ZnInHf (#129)
functional: HSE06
theoretical electronic band gap: 0.00 eV

AlIrTiMg (#216), +1.6% biaxial strain parallel to (001)
functional: r²SCAN
ΔE vs. the undeformed cell: 4.238 meV/atom
mean biaxial stress (tension positive): 2.945 GPa

Al<sub>2</sub>Ru<sub>2</sub>LaB (#123)
functional: GGA-PBEsol
electrical resistivity at 300 K: 25.9 micro-ohm cm

InAg<sub>2</sub>BSe<sub>4</sub> (#82)
functional: r²SCAN
lattice parameter a: 5.928 Å
c: 10.69 Å
D<sub>calc</sub>: 5.809 g/cc
average nearest-neighbor distance: 2.293 Å

FeBa<sub>2</sub>O<sub>3</sub> (#71)
functional: HISS
maximum atom-resolved spin moment: 3.560 μ_B

Ca3PBr3 (Pm-3m), -1.5% uniaxial strain along [001], other dimensions held
functional: r²SCAN
average nearest-neighbor distance: 2.895 Å
distance from calcium to the closest atom in its first coordination shell: 2.889 Å
maximum distance from Ca to its first-shell neighbors: 2.933 Å

YN (P63/mmc)
functional: PET-MAD-S 1.6 (machine-learned potential)
V/N: 17.2 Å³ per atom
experimental value: YN (Fm-3m): volume 14.50 Å³/atom (diffraction)

CoWP (#189)
functional: r²SCAN
D<sub>calc</sub>: 12.63 g/cc
average nearest-neighbor distance: 2.246 Å
lattice parameter a: 5.749 Å
c: 3.773 Å
W-site bond length averaged over the 15 nearest neighbours: 2.747 Å

InMgNO (#26)
functional: GGA-PBEsol
electron band mass: 0.14 m₀

ordered Cd<sub>0.75</sub>Zn<sub>0.25</sub>O (#65)
functional: revTPSS
remark: doubtful: it includes the strain energy of another functional's geometry
heat of formation: -1.08 eV per atom

SnSiGe2 (P3m1), at 1.5 GPa
functional: v2-sregTM
density of electronic states g(E) within roughly 0.2 eV on either side of the Fermi level: 0.077 states/eV per atom

Pb2CdSn3S6 (C2/m)
functional: GGA-PBEsol
θ<sub>D</sub> from the mean sound velocity: 230.5 K